[CHGNet 0.3.0 (machine-learned potential)] germanium dioxide (GeO2) (Pnma) (remark: doubtful: it relaxed to a cell whose proportions differ from the given one's by over 8%): volume = 12.6 Å^3/atom [experiment: GeO2 (P42/mnm): volume = 9.21 Å³/atom (diffraction)]
[DFT (PBEsol)] BaAuSbTe3 (P21/m): volume = 32.1 Å^3/atom
[CHGNet 0.3.0 (machine-learned potential)] A15 iron (Pm-3n): volume = 11.7 Å^3/atom [experiment: Fe (Im-3m): volume = 11.64 Å³/atom (10 K, diffraction)]
[DFT (PBEsol)] RhAl3 (Cmcm): volume = 15.1 Å^3/atom
[r2SCAN meta-GGA] BaSbAs2 (C2/m): volume = 30.3 Å^3/atom
[r2SCAN+SOC] LaYInGa (F-43m): volume = 26.8 Å^3/atom
[DFT (PBEsol)] Ba2CaMoO6 (C2/m): volume = 14.5 Å^3/atom [experiment: Ba2CaMoO6 (Fm-3m): volume = 14.71 Å³/atom (diffraction)]
[r2SCAN+D3(BJ)] Ge2PtS2Te2 (C2/m): volume = 23.6 Å^3/atom